At the DFT (PBEsol) level, WRu5Al4 in P4/mmm shows an elastic constant C33 of 349.3 GPa, an elastic constant C44 of 136.5 GPa, a Poisson's ratio (Hill average) of 0.294, a longitudinal speed of sound in a polycrystal of 6.261 km/s, a transverse speed of sound in a polycrystal of 3.381 km/s and an elastic Debye temperature of 472.3 K.
At the DFT (PBEsol) level, ordered Ba$_{0.5}$Sr$_{0.5}$O in P4/mmm shows a volume of 18.9 Å³ per atom.
According to HSE06 hybrid DFT, Ag$_{2}$BaSe$_{2}$ in P-3m1 (on the lattice of SrAg2Se2) has a mean distance to the nearest neighbour of 2.803 Å and a mean distance from the Ba site to its 6 nearest neighbours of 3.168 Å.
At the HSE12s+SOC level, GaLaOS$_{2}$ in Pbcm shows a calculated band gap of 3.10 eV. Measurements on it find a band gap of 3.0 eV (diffuse reflectance).
At the GAM level, Cd$_{2}$Zn$_{2}$SSe$_{2}$Te in P1 (remark: doubtful: it includes the strain energy of another functional's geometry) shows a formation energy of -0.44 eV per atom.
At the TASK level, TiZr$_{2}$HfO$_{8}$ in Cmm2 shows a calculated band gap of 3.52 eV.
At the r2SCAN+SOC level, NiAu2CuSn2 in Immm (+2.25% uniaxial strain along [001]) shows a density of states within about 0.2 eV of the Fermi level of 0.402 states/eV per atom.
At the r2SCAN meta-GGA level, Cd$_{2}$Ag$_{2}$Cs$_{2}$Te$_{3}$Se in C2 shows a volume of 33.2 Å³ per atom.